1. Ti2Pt3Zn2 (space group R-3m): PBEsol (remark: without LO-TO splitting) highest-frequency Γ mode without LO–TO splitting 266 cm⁻¹
2. Ba2PdCuN (space group P4/mmm), C substituting for N, 1 in 6: r2SCAN substitution energy 2.13 eV
3. Zr2TiSi2 (space group P4/mbm): r2SCAN cell length a 6.866 angstrom, c lattice constant 3.752 angstrom, volumetric mass density 5.380 g cm⁻³, nearest-neighbor distance averaged over all atoms 2.598 angstrom, minimum interatomic distance 2.436 angstrom
4. Ta2Mo2Se5Te3 (space group P1), neutral vacancy on the Mo sublattice (V(Mo)) (site 1 of 2), 24 atoms/cell: TM average DOS within approximately ±0.4 eV of the Fermi level 0.569 states/eV per atom
5. CsSnFBr2 (010) (space group P21/m), 8.7 Å slab: HISS+SOC (remark: doubtful: the cells may differ in a second way, such as a distortion that only some of them made, so their differences needn't come from the stated change) theoretical VBM–CBM gap 4.26 eV
6. ordered MgS0.8Se0.2 (100) (space group I4/mmm), 5.6 Å slab: PBEsol surface energy σ 1.09 J m⁻²
7. Co3AsO8 (space group R-3m): rev-vdW-DF2+U average DOS within approximately ±0.4 eV of the Fermi level 0.585 states/eV per atom, spin polarisation of the electronic states near the Fermi level 38.67 %, largest local spin magnetic moment μ_spin 2.656 Bohr magnetons
8. NiAgCu5 (space group R3m): WC magnetic moment 0.03 Bohr magnetons per atom
9. PbCd2STe2 (11-20) (space group P3m1), 11.7 Å slab: TASK theoretical VBM–CBM gap 2.60 eV
10. SrCuSF (space group P4/nmm): HSE06 theoretical VBM–CBM gap 2.80 eV [measured: band gap = 3.1 eV]
11. KBa3Nb4O12 (space group P4/mmm), substitutional Cl impurity at the O site (Cl(O)) (site 3 of 3), 1-in-24 replacement: SCAN+rVV10 (remark: doubtful: it includes the strain energy of another functional's geometry) substitution energy 4.64 eV
12. LaAg3Zn2 (space group P6/mmm), neutral vacancy on the La sublattice (V(La)), 36-atom supercell, referenced to the pure elements: PET-OMat-S (machine-learned potential) formation enthalpy 2.17 eV
13. CaLaCuGa, (110) film, roughly 10 angstroms thick: r2SCAN average DOS within approximately ±0.2 eV of the Fermi level 0.502 states/eV per atom
14. Mn2Rh3Ge (11-20) (space group P-3m1), 4.2 Å slab: r2SCAN work function φ 4.60 eV
15. MoRh3Al2 (space group P4/mmm), (110) surface, 6.1 Å film: r2SCAN average DOS within approximately ±0.2 eV of the Fermi level 0.657 states/eV per atom
16. Sb3AsS6 (space group Pmc21), sheet, 2-layer: rVV10 (remark: doubtful) EA 4.90 eV